r2SCAN+U+rVV10 gives Cs2CoBr4 (P21/m, #11) a volume per atom of 37.0 Å^3/atom.
r2SCAN+rVV10 predicts that UH2I2 (P-3m1, #164) has a volume per atom of 21.1 Å^3/atom.
r2SCAN+rVV10 gives KTlBe2Cl6 (C2/c) a volume per atom of 27.2 Å^3/atom.
r2SCAN predicts that SrIrSi2 (Cmcm) has a volume per atom of 19.6 Å^3/atom.
r2SCAN+rVV10 predicts that PdIrTe6 (R-3, #148) has a volume per atom of 25.3 Å^3/atom.
r2SCAN gives PtAg15 (P-6m2, #187) a volume per atom of 17.1 Å^3/atom.
r2SCAN gives YSc3Mg2 (P4/mmm, #123) a volume per atom of 25.3 Å^3/atom.
r2SCAN+rVV10 predicts that NaGeBr3 (R3c, #161) has a volume per atom of 29.6 Å^3/atom.
r2SCAN gives Li3Mn2PuS6 (C2/m, #12) a volume per atom of 18.0 Å^3/atom.
r2SCAN+rVV10 predicts that C16H17N5O2 (Cc, #9) has a volume per atom of 8.9 Å^3/atom.
r2SCAN predicts that Sr2Pd3Al4Ge (P-4m2, #115) has a volume per atom of 20.3 Å^3/atom.
r2SCAN+rVV10 predicts that Cs3PrAc2Se6 (C2/m, #12) has a volume per atom of 37.0 Å^3/atom.
r2SCAN predicts that Zr5Sn2Ge2 (Cmce) has a volume per atom of 21.5 Å^3/atom.
r2SCAN predicts that Mo3PtGaN (P213, #198) has a volume per atom of 13.3 Å^3/atom.
r2SCAN gives K2S3O6 (dipotassium trithionate) (Pnma, #62) a volume per atom of 17.5 Å^3/atom. Experiment gives it a volume of 17.43 Å³/atom (diffraction).
r2SCAN gives Ti3MoZn2 (Cmmm, #65) a volume per atom of 15.5 Å^3/atom.
r2SCAN+rVV10 gives CoIrBi6 (C2/m, #12) a volume per atom of 27.3 Å^3/atom.
r2SCAN predicts that Nb4Ru5Ir4 (I4/m, #87) has a volume per atom of 15.0 Å^3/atom.
r2SCAN predicts that Ca3AuIn3Ge2 (P-62m, #189) has a volume per atom of 23.5 Å^3/atom.
r2SCAN predicts that BiPtS (P213, #198) has a volume per atom of 21.4 Å^3/atom.
r2SCAN gives Y4PdTe (Pnma, #62) a volume per atom of 27.1 Å^3/atom.
r2SCAN gives Y2Ni3RuGe4 (P-4m2, #115) a volume per atom of 16.1 Å^3/atom.
r2SCAN predicts that Ba2MgRh2 (Immm, #71) has a volume per atom of 25.9 Å^3/atom.
r2SCAN+rVV10 predicts that PtS4F (P-1, #2) has a volume per atom of 21.6 Å^3/atom.